DFT results

Q: What does HSE06 give for AuAgC4N4 (space group P2/c)?
A: The calculated E_gap is 3.90 eV.

Task: estimate the HSE06 result for HfRuBr6 (space group P-31m) (at the lattice parameters of HfRuI6).
Answer: calculated E_gap 2.71 eV

Q: What does WC give for Ti3Mg (space group Pm-3m)?
A: The calculated E_gap is 0.00 eV.

Q: What does MGGAC give for Pd2Au3In3 (space group P-62m)?
A: The calculated E_gap is 0.00 eV.

Q: What does HSE06+D3(BJ) give for C4H7I2NS2 (space group Cc) (at 10 GPa)?
A: The calculated E_gap is 3.10 eV.

Task: estimate the r2SCAN+rVV10 result for super-tetragonal BiFeO3 (+3% uniaxial deformation along [100], cell otherwise fixed).
Answer: calculated E_gap 1.56 eV

Task: estimate the PBEsol+DMFT result for Ti4WCu3 (space group P4/mmm).
Answer: calculated E_gap 0.00 eV

Q: What does LDA give for BaZn2Si2O7 (space group Cmcm) (shear strain of +4.5% between the [100] and [001] directions)?
A: The calculated E_gap is 3.30 eV.

Q: What does GW (G0W0 from HSE06) give for CdGeBr4 (space group C2/m)?
A: The calculated E_gap is 4.09 eV.

Q: What does PBEsol give for Cs2NiH5 (space group P4/mmm)?
A: The calculated E_gap is 0.00 eV.

Q: What does SOGGA give for La3LuPt4Sn2 (space group Amm2)?
A: The calculated E_gap is 0.00 eV.

Q: What does CAM-B3LYP+SOC give for C12H16ZnN2S8 (space group C2/m)?
A: The calculated E_gap is 5.03 eV.

Task: estimate the BEEF-vdW result for ZrSn2PtSe8 (space group P2/m) (at 1 GPa).
Answer: calculated E_gap 0.20 eV

Q: What does r2SCAN give for ordered In0.4Ga0.6P (space group Imm2) ((100) plane strained biaxially by -0.8%)?
A: The calculated E_gap is 1.66 eV.
Experimentally, In0.4Ga0.6P (alloy, F-43m) has an optical gap of 1.85 eV (continuous film 3-3.5 nm thick on GaP(111), made by In ion implantation and annealing, optical absorption edge extrapolation).

Q: What does HSE06 give for Ba2GaVO6 (space group Fm-3m)?
A: The calculated E_gap is 2.94 eV.

Q: What does TASK give for Pb2Cd2SnSe5 (space group R3m) (ordered R3m structure with 12% unlike-atom pairs)?
A: The calculated E_gap is 1.02 eV.

Task: estimate the HSE06 result for V2SnO6 (space group C2/c) (at the lattice parameters of Ta2SnO6).
Answer: calculated E_gap 1.73 eV

Q: What does r2SCAN+SOC give for IrTl2PO8 (space group Cmmm)?
A: The calculated E_gap is 0.00 eV.

Q: What does PBEsol give for Mg2MoS5 (space group Cmcm) (at 15 GPa)?
A: The calculated E_gap is 0.00 eV.

Task: estimate the r2SCAN0 result for ordered SnSe0.25S0.75 (space group Cm) (ordered Cm structure with 40% unlike-atom pairs).
Answer: calculated E_gap 1.35 eV
In the lab, SnSe0.25S0.75 (alloy, orthorhombic, Pnma) shows a smallest direct gap of 1.2 eV (film, UV-Vis transmission).

Task: estimate the HSE06 result for Ni5Ag3 (space group Cmmm).
Answer: calculated E_gap 0.00 eV

Task: estimate the HSE06+D3 result for C10H14O4Pt (space group P-1) (at 2 GPa).
Answer: calculated E_gap 3.49 eV

Task: estimate the HSE06 result for CsGeTaS5 (space group P-1) (at 1 GPa).
Answer: calculated E_gap 1.70 eV
In the lab, CsGeTaS5 (triclinic) at ambient pressure shows a band gap of 1.99 eV.

Q: What does HSE12 give for HfMo3Se2Te6 (space group P3m1)?
A: The calculated E_gap is 0.00 eV.